[PET-MAD-S 1.6+D3(BJ) (machine-learned potential)] YGa2AlN4 [Pm]: enthalpy of formation = -1.08 eV/atom
[r²SCAN] gallium aluminum oxide GaAlO3 [R3c, #161]: calculated width of the largest electronic gap close to EF = 4.686 eV, calculated energy gap between occupied and unoccupied states = 4.686 eV [measured: GaAlO3 (alloy, R-3c): band gap = 6.45 eV (film, XPS energy-loss onset)]
[PBEsol] intermetallic TiMoAl10 [P312, #149], Zn incorporated on the Al sublattice (ZnAl) (site 4 of 5), 1/30 substitution: cell length a = 4.920 Å, unit-cell parameter c = 8.919 Å, doped-site bond distance d_avg, averaged over the 12 nearest neighbours = 2.797 Å, relative change in volume per atom = -0.083 %
[PBEsol] ordered Zn0.5Cd0.5Te [Fdd2, #43]: cell length a = 8.907 Å, unit-cell parameter b = 8.908 Å, unit-cell parameter c = 12.46 Å, volumetric mass density = 5.817 g cm⁻³, average nearest-neighbour interatomic distance = 2.676 Å, Zn–neighbour distance averaged over the 4 closest atoms = 2.633 Å
[PBEsol] C1 O1 Ti2 [R-3m, #166], Hf incorporated on the Ti sublattice (HfTi), Hf doping level: 12.5%: DOS within ~0.4 eV of EF = 0.395 states/eV per atom
[LDA] As2 Mn1 Ni1 O6 [R3m, #160]: magnetization M = 0.50 μB per atom
[PBEsol] rock-salt tin(II) selenide [Fm-3m, #225]: cell length a = 5.951 Å [measured: a = 6.02 Å (cF8)]
[PBEsol] intermetallic PdAuSn8 [C222, #21]: DOS within ~0.4 eV of EF = 0.426 states/eV per atom, formation energy referenced to the Ccce phases of AuSn4 and PdSn4 = 0.767 meV atom⁻¹, highest Gamma-point phonon wavenumber of the calculated cell = 158.1 1/cm